Benchmark for tetradymite-type Bi2Te2Se

Highest zone-center phonon (calculated without LO-TO splitting). Calculations give 155 cm⁻¹ with r²SCAN+rVV10, 162.3 cm⁻¹ with HSE06+D3(BJ), 146.3 cm⁻¹ with rev-vdW-DF2, 178.4 cm⁻¹ with GFN1-xTB (tight binding), 151.2 cm⁻¹ with LDA, 150.4 cm⁻¹ with PET-MAD-S 1.6+D3(BJ) (machine-learned potential), 141.8 cm⁻¹ with rVV10, 155.3 cm⁻¹ with r²SCAN+D3(BJ) and 152.1 cm⁻¹ with PET-OMat-S+D3(BJ) (machine-learned potential). Measurements give 155 cm⁻¹ (at 10 K, by Raman scattering, on a single crystal).

Lattice constant a. Calculations give 4.329 Å with rev-vdW-DF2, 4.29 Å with HSE06+D3, 4.303 Å with r²SCAN+D3(BJ) and 4.304 Å with r²SCAN+rVV10. Experiment gives 4.281 Å (powder X-ray diffraction).

Formation energy. Calculations give -0.346 eV/atom with r²SCAN+D4, -0.345 eV/atom with r²SCAN+rVV10, -0.338 eV/atom with optB88-vdW, -0.28 eV/atom with LDA, -0.293 eV/atom with rev-vdW-DF2, -0.342 eV/atom with r2SCAN, -0.312 eV/atom with PBEsol+D3, -0.296 eV/atom with rVV10, -0.291 eV/atom with vdW-DF-cx, -0.322 eV/atom with RPA@r²SCAN, -0.295 eV/atom with optB86b-vdW, -0.318 eV/atom with vdW-DF2, -0.343 eV/atom with r²SCAN+D3(BJ) and -0.346 eV/atom with r²SCAN+D3. Experiment gives -102 kJ/mol, or -0.211 eV per atom (formation enthalpy, at 298 K, by electromotive force measurements).

Lattice constant c. Calculations give 30.66 Å with HSE06+D3, 30.27 Å with rev-vdW-DF2, 30.83 Å with r²SCAN+D3(BJ) and 30.85 Å with r²SCAN+rVV10. In the lab it is 29.922 Å (powder X-ray diffraction), 30.051 Å (tetradymite-type, ordered Te/Se layers, 300 K, hexagonal setting, powder XRD), 29.86 Å (tetradymite type, hexagonal axes) and 29.94 Å (rhombohedral tetradymite-type, hexagonal setting, powder XRD).